{"formula": "GeSn₅N₈", "sg": "F-43m", "xc": "GGA-PBEsol", "lowest q = 0 optical phonon frequency ν_opt (minus sign if imaginary) [1/cm]": 93.26}
{"formula": "Gd6CoTe2", "sg": "P-62m", "case": "-3% uniaxial strain along [0001]", "xc": "PBEsol+DMFT", "remark": "4f levels left out", "computed band gap [eV]": 0.00}
{"formula": "cobalt silver indium antimonide CoAgInSb", "sg": "P2/m", "xc": "SevenNet-0 (machine-learned potential)", "G_Hill [GPa]": 20.88, "Young's modulus (Voigt–Reuss–Hill average) [GPa]": 57.56, "ν (Hill average)": 0.379, "longitudinal sound speed in the polycrystalline material [km s⁻¹]": 3.608, "v_t (polycrystal) [km s⁻¹]": 1.595, "Debye temperature Θ_D from the average sound velocity [K]": 196.1}
{"formula": "LaAlHfO5", "sg": "C2/c", "xc": "AM05", "reciprocal of the direction-averaged inverse hole effective mass [m_0]": 2.586}
{"formula": "barium lanthanum oxide Ba₂La₂O₅", "sg": "P4/mmm", "xc": "GGA-PBEsol", "computed E_g^dir [eV]": 1.877}
{"formula": "barium silver hafnium selenide BaAg₂HfSe₄", "sg": "I222", "xc": "GGA-PBEsol", "remark": "doubtful", "electron effective mass m* [m_0]": 0.60}
{"formula": "thallium lithium bismuth chloride TlLi₂BiCl₆", "sg": "R-3", "xc": "MS-PBEl", "remark": "doubtful: it includes the strain energy of another functional's geometry", "formation energy per atom [eV atom⁻¹]": -1.30}
{"formula": "Fe3PtPdNi7", "sg": "Pmmm", "xc": "PBEsol+DMFT", "max. long-lived d moment (PM state) [μ_B]": 2.642, "highest instantaneous on-site magnetic moment of the d electrons [μ_B]": 2.833}
{"formula": "tantalum niobium vanadium carbide Ta₂Nb₂VC₅", "sg": "R3m", "case": "+1.5% biaxial strain parallel to (0001)", "xc": "GGA-PBEsol", "DOS near E_F (about ±0.2 eV) [states/eV per atom]": 0.378, "average of the two in-plane principal stresses (tension taken as positive) [GPa]": 8.473}
{"formula": "Eu₂HgSeTe₂", "sg": "I4/mmm", "xc": "GGA-PBEsol", "remark": "without LO-TO splitting", "highest phonon wavenumber at q = 0 (without LO–TO splitting) [1/cm]": 170}
{"formula": "Pb₂STe", "sg": "R-3m", "case": "R-3m configuration, 25% heteroatomic pairs", "xc": "PET-OMAD-S (machine-learned potential)", "volume per atom [A^3/atom]": 29.4}
{"formula": "V-Ag compound VAg₃", "sg": "I4/mmm", "xc": "LDA", "remark": "not the ground state", "DOS near E_F (about ±0.2 eV) [states/eV per atom]": 1.289, "average Fermi velocity [10⁵ m/s]": 1.926, "DOS spin polarization near E_F [%]": 56.11, "largest on-site spin moment [μ_B]": 2.208}
{"formula": "MnCoCl₃I", "sg": "P1", "xc": "PET-OMat-S (machine-learned potential)", "remark": "not the ground state; without LO-TO splitting", "highest phonon wavenumber at q = 0 (without LO–TO splitting) [1/cm]": 284}
{"formula": "double perovskite LiLa₂RuO₆", "xc": "HSE", "largest on-site spin moment [μ_B]": 2.125, "median ħω of optical transitions [eV]": 8.424, "experiment": "ordered moment 2.2 μB (powder, for Ru, neutron diffraction)"}
{"formula": "Al7N3Sb2As2", "sg": "P1", "xc": "SevenNet-l3i5 (machine-learned potential)", "volume per atom [A^3/atom]": 17.7}
{"formula": "Ce-Pd-Zn compound CePd₂Zn₃", "sg": "P6/mmm", "xc": "r²SCAN", "computed band gap [eV]": 0.00}
{"formula": "AgCu2S2O10", "sg": "C2/m", "case": "-1% uniaxial strain along [010]", "xc": "optB88-vdW", "computed band gap [eV]": 0.00}
{"formula": "Mg-Y-Pt-Cu compound Mg₃Y₃PtCu₂", "sg": "P-62m", "case": "under an applied pressure of 2 GPa", "xc": "LDA", "DOS near E_F (about ±0.2 eV) [states/eV per atom]": 0.965}
{"formula": "Ta-Pt compound Ta₂Pt", "sg": "I4/mmm", "xc": "vdW-DF-C09", "formation energy per atom [eV atom⁻¹]": -0.44}
{"formula": "Rh2In2Sn", "sg": "P-3m1", "xc": "HISS", "volume per atom [A^3/atom]": 18.7}
{"formula": "V₂PSe₂", "sg": "R-3m", "xc": "rev-vdW-DF2", "formation energy per atom [eV atom⁻¹]": -0.66}
{"formula": "HfSeS₄", "sg": "P2/m", "xc": "PET-OMAD-S+D3(BJ) (machine-learned potential)", "G_Hill [GPa]": 28.85, "Young's modulus (Voigt–Reuss–Hill average) [GPa]": 71.58, "ν (Hill average)": 0.240}
{"formula": "scandium platinum selenide Sc₆PtSe₂", "sg": "P-62m", "xc": "SCAN+rVV10", "DOS near E_F (about ±0.2 eV) [states/eV per atom]": 1.088}
{"formula": "Ti3MoAl2", "sg": "Cmmm", "case": "on the lattice of Ti3MoGa2", "xc": "LDA", "DOS near E_F (about ±0.2 eV) [states/eV per atom]": 0.505}